Computed values

formula, symmetry, case, functional, remark, result, experimental value
B2 CsCl, -, -1% biaxial strain in the (111) plane, revPBE+D3, -, strain energy per atom 0.836 meV/atom; average in-plane stress (σxx + σyy)/2 (tensile > 0) -0.345 GPa, -
orthorhombic ZrTiPb2, "Pmma, No. 51", +2% uniaxial strain along [100], LDA, -, V/N 21.4 A^3/atom, -
orthorhombic InAlPSb, "Pmm2, No. 25", +2.25% uniaxial strain along [100], GW (G₀W₀@PBE), -, theoretical Eg (direct) 0.823 eV, -
tetragonal BaSrW2O6, "P4/mmm, No. 123", -, PBEsol, -, theoretical band-gap energy 0.00 eV, -
orthorhombic CdZn2O3, "Cmc21, No. 36", +2% biaxial strain in the (001) plane, PBE, -, strain energy per atom 5.299 meV/atom; average in-plane stress (σxx + σyy)/2 (tensile > 0) 3.168 GPa, -
orthorhombic Cu3In5Sn3Sb, "Amm2, No. 38", -, PBEsol, -, V/N 23.3 A^3/atom, -
rhombohedral NaLuS2, "R-3m, No. 166", +1.5% uniaxial strain along [1-100], PET-MAD-S 1.6+D3(BJ) (machine-learned potential), -, V/N 21.2 A^3/atom, "unstrained NaLuS2 (R-3m): volume = 21.69 Å³/atom (300 K, diffraction)"
trigonal SnZrMoSe6, "P3m1, No. 156", -, PET-OMat-S (machine-learned potential), doubtful: it includes the strain energy of another functional's geometry, ΔHf -0.62 eV atom⁻¹, -
CuAu-I GaAlAs2, -, -0.5% biaxial strain in the (001) plane, GW (G₀W₀@LDA), -, theoretical Eg (direct) 1.319 eV, -
Ga4PAs3, Amm2, -, PBEsol0, -, theoretical band-gap energy 1.73 eV, "Ga4PAs3 (alloy, F-43m): band gap = 1.72 eV (film, photoluminescence)"
SOD-MgO, -, "-3% biaxial strain in the (001) plane, other dimensions held", PBE, -, mean NN distance 1.945 Å; smallest first-neighbour distance of oxygen 1.941 Å; longest center-to-vertex distance in the O coordination polyhedron 1.956 Å, -
CsCl-type RuAl, -, -, revPBE, -, average DOS within approximately ±0.2 eV of the Fermi level 0.830 states/eV per atom; Fermi-surface average of vF 5.337 10⁵ m/s, -